Calculated properties

| Compound | Symmetry | System | Functional | Remark | EA [eV] | experimental value |
|---|---|---|---|---|---|---|
| MgZnO₂(010) | Pmc2₁ | 22.4 Å thick film | r²SCAN+rVV10 | - | 3.08 | - |
| Al₂Si₂O₇(001) | C2/c | 8.8 Å thick film | GGA-PBE | - | 2.14 | - |
| PtTeS | - | two-dimensional crystal | GGA-PBE | - | 4.33 | - |
| hexagonal CsMgCl₃(112̄0) | P6₃/mmc | 14.9 Å thick film | GGA-PBE | - | 2.08 | - |
| TiO₂-II(010) | - | 11.2 Å thick film | SCAN | - | 4.51 | TiO2 (rutile, P42/mnm): electron affinity = 4 eV |
| BiSbSeTe₂ | R3m | two-dimensional crystal, 3-layer | HSEsol | doubtful | 4.46 | - |
| CdCl2-type CoCl₂ | - | two-dimensional crystal, 1 layer thick | HSE03 | - | 4.19 | - |
| Rb₂ClI(110) | P4/mmm | 14.6 Å thick film | PBE+D3(BJ) | - | 1.66 | - |
| BiSbS3 | - | Sn substituting for Bi in a sheet, 1 in 4 | LAK | - | 5.49 | - |
| Al₂CO(112̄0) | P6̄m2 | 5.2 Å thick film | optB88-vdW | - | 3.37 | - |
| orthorhombic GeS | Pnma | two-dimensional crystal, 2-layer | r²SCAN | - | 3.43 | GeS (Pnma): electron affinity = 4.11 eV (photoemission ionisation energy minus band gap) |
| K₂HgO₂(100) | I4/mmm | 5.8 Å thick film | PBE+D3(BJ) | - | 2.55 | - |